Calculated properties

Q: What does hybrid DFT (HSE06) give for Mg₂CoCu₃O₆ (space group Pm, No. 6) (spins up-up-down) (remark: doubtful: the run may have ended in a false, metastable or unconverged electronic or spin state)?
A: The maximum site-projected spin moment is 2.595 μ_B.

Q: What does DFT (r2SCAN) give for Ni₄Cd₃Al (space group I4/mmm, No. 139) (on the lattice of Pd4Cd3Al)?
A: The average nearest-neighbor distance ⟨dNN⟩ is 2.724 Å and the mean Ni-site bond distance (CN = 13) is 2.890 Å.

Q: What does HSE06+D3 give for C₂H₈FN₄O₄P (space group Cc, No. 9) (-1% uniaxial strain along [001])?
A: The volume per atom is 9 Å3/atom.
Experiment gives unstrained C2H8FN4O4P (Cc) a volume of 9.40 Å³/atom (120 K, diffraction).

Task: estimate the PET-OMat-S (machine-learned potential) result for RbCoC4O4 (space group I-4).
Answer: G_Hill 6.65 GPa, VRH Young's modulus 14.25 GPa, single-crystal elastic constant C11 31.97 GPa, single-crystal elastic constant C12 -8.08 GPa, single-crystal elastic constant C13 3.24 GPa and single-crystal elastic constant C33 3.95 GPa

Q: What does DFT-PBEsol give for ilmenite-type CdTiO₃ (remark: doubtful)?
A: The direction-averaged hole mass mh (harmonic mean) is 1.388 m0.

Task: estimate the DFT-PBEsol result for In₇P₂As₃Sb₂ (space group Cm, No. 8).
Answer: volume per atom 29 Å3/atom

Task: estimate the hybrid DFT (HSE06) result for InFeGaF₆ (space group C2, No. 5).
Answer: formation energy per atom -2.5 eV per atom

Task: estimate the DFT-PBEsol result for HfCd (space group P4/nmm, No. 129).
Answer: volume per atom 21 Å3/atom

Q: What does DFT-PBEsol give for K₃GaH₂F₄ (space group C2/m, No. 12)?
A: The frequency of the lowest Γ-point optical mode (negative values denote imaginary frequencies) is 46.77 cm-1, the mean clamped-ion dielectric constant is 2.304 and the zero-frequency electronic refractive index (directional average) is 1.518.

Q: What does HSE06+D3(BJ) give for Br (space group Immm, No. 71) (remark: doubtful: it includes the strain energy of another functional's geometry)?
A: The E − E(Cmce) is 253.0 meV atom⁻¹.

Q: What does LDA (VWN) give for SnZnTe2 (space group P3m1) (remark: doubtful: the gap is so narrow that the bands may be crossed or inverted)?
A: The theoretical minimum direct band gap is 0.040 eV.

Task: estimate the DFT (r2SCAN) result for PbSnSe₃ (space group Amm2, No. 38) (remark: doubtful: the cells may differ in a second way, such as a distortion that only some of them made, so their differences needn't come from the stated change).
Answer: N(E) within ~0.2 eV of EF 0.181 states/eV per atom

Task: estimate the DFT (r2SCAN) result for HfCr₄Al₃ (space group P4/mmm, No. 123) (on the lattice of TaCr4Al3).
Answer: N(E) within ~0.2 eV of EF 0.419 states/eV per atom, spin polarisation near the Fermi level -60.47 %, maximum site-projected spin moment 2.836 μ_B and M_orb for the most magnetic atomic species -0.034 μ_B

Task: estimate the spline MEAM (force field) result for W (space group Pm-3n).
Answer: volume per atom 16 Å3/atom
Experimentally, it has a volume of 16.42 Å³/atom (diffraction).

Task: estimate the TM result for Mo₃Pd (space group Pm3̄n, No. 223).
Answer: theoretical E_gap 0.0 eV

Task: estimate the SOGGA11 result for InBAs2 (space group P3m1) (on the lattice of InBP2).
Answer: N(E) within ~0.2 eV of EF 0.287 states/eV per atom

Task: estimate the hybrid DFT (HSE06) result for BaLa2Hg4 (space group Immm).
Answer: formation energy per atom -0.6 eV per atom

Q: What does MACE-MPA-0 (machine-learned potential) give for Ta₂Al₃ (space group I4/mmm, No. 139)?
A: The volume per atom is 17 Å3/atom.

Q: What does r²SCAN-L give for Ta₂MoCoIr₂Si₃ (space group Amm2, No. 38)?
A: The theoretical E_gap is 0.0 eV.

Q: What does DFT-PBEsol give for BaPdGa₆ (space group P4/mmm, No. 123) (+1% biaxial strain in the (001) plane)?
A: The volume per atom is 20 Å3/atom.

Q: What does DFT (r2SCAN) give for Hf₂Mn₃Ga (space group R3̄m, No. 166) (at 10 GPa)?
A: The volume per atom is 14 Å3/atom.

Task: estimate the DFT-PBEsol result for HfCuSi (space group P6₃/mmc, No. 194).
Answer: volume per atom 15 Å3/atom

Q: What does SevenNet-l3i5 (machine-learned potential) give for MgZrPt (space group P6̄2m, No. 189)?
A: The frequency of the lowest Γ-point optical mode (negative values denote imaginary frequencies) is 21.18 cm-1.

Task: estimate the PET-OMAD-S (machine-learned potential) result for Sc₅PdIn₄ (space group P4/mmm, No. 123).
Answer: frequency of the lowest Γ-point optical mode (negative values denote imaginary frequencies) 46.92 cm-1